Computed values

Formula, Space group, Case, experimental value, Functional, Remark, net magnetic moment μ [μB/atom]
BiVAl2O6, R3, -, -, DFT (PBE), -, 0.20
RuTiAl2, Fm-3m, constrained to the RuNiAl2 lattice, -, DFT (PBE), -, 0.11
Rb2KNi3F9, P4/mmm, -, -, PBE+U, -, 0.13
V6Al16Pb7, Fm-3m, -, -, DFT (PBE), -, 0.61
Sr3MgFe2O6, P4/mmm, -, -, DFT-LDA, -, 0.45
V3MoO6, R3, -1.2% uniaxial strain parallel to [0001], -, DFT (PBE), doubtful, 0.30
LiLaMn2O6, Pmc21, -, -, PBE+U, -, 0.60
MnAsTe3, C2/m, -, -, DFT-LDA, -, 0.00
Mn6RuPtN2, P4/mmm, -, -, DFT (PBEsol), doubtful, 1.03
Mg7Mn5O12, P3m1, -, -, PBE+U, -, 0.21
Ba2Fe3O5, P2/m, -, -, PBE+U, -, 0.00
LiFeO2, P6_3mc, -, -, DFT (PBE), not the ground state, 1.17
ZrTaCoSi2, I-4m2, (001) in-plane biaxial strain of -2%, -, DFT (PBEsol), -, 0.33
MnCo3Ni, R3m, at 6 GPa, -, AM05, -, 0.73
CrTaO4, I4_1md, -, -, mBJ, -, 0.50
cubic antiperovskite Ni3ZnN, -, constrained to the Ni3ZnC lattice, -, DFT-LDA, -, 0.00
Fe2CoPt2, I4mm, -, -, DFT (PBE), -, 1.58
CdCoF4, Cmmm, ferromagnetic order, -, PBEsol+U, -, 0.50
FePtNiGa, F-43m, -, -, DFT (PBEsol), -, 0.84
Re2FeCo20B6, Fm-3m, -, -, DFT (PBE), -, 0.68
WReS3Te, P3m1, -, -, PBE+D3(BJ), -, 0.07
EuH2, Pnma, (001) in-plane biaxial strain of -0.75%, -, DFT (PBEsol), -, 2.33
ordered Fe3Ge0.5Si0.5, P4/mmm, (001) in-plane biaxial strain of -2%, -, r2SCAN meta-GGA, -, 1.89
Co5NiGe3Si3, Imm2, -, -, r2SCAN meta-GGA, -, 0.31
EuAu2CdGe, P4/nmm, -, -, PBE+U, -, 0.00
NiFe, R-3m, (0001) in-plane biaxial strain of +0.5%, "unstrained Fe0.5Ni0.5 (alloy, Fm-3m): saturation moment per atom = 1.65 μB (magnetisation)", DFT (PBEsol), -, 1.55
CrTiN2, P4/mmm, -, -, DFT-LDA, -, 0.60
MoMnNi2, P4/mmm, -, -, DFT (PBE), not the ground state, 1.00
rhombohedral Fe2S3O12, -, (0001) in-plane biaxial strain of +2%, -, DFT (PBE), -, 0.59
Pb2FeNbO6, Amm2, -, -, rSCAN, -, 0.49
Rb2CrSi3O9, P1, -, -, PBE+U, -, 0.13
Ti3TaO8, Immm, -, -, DFT (PBEsol), -, 0.04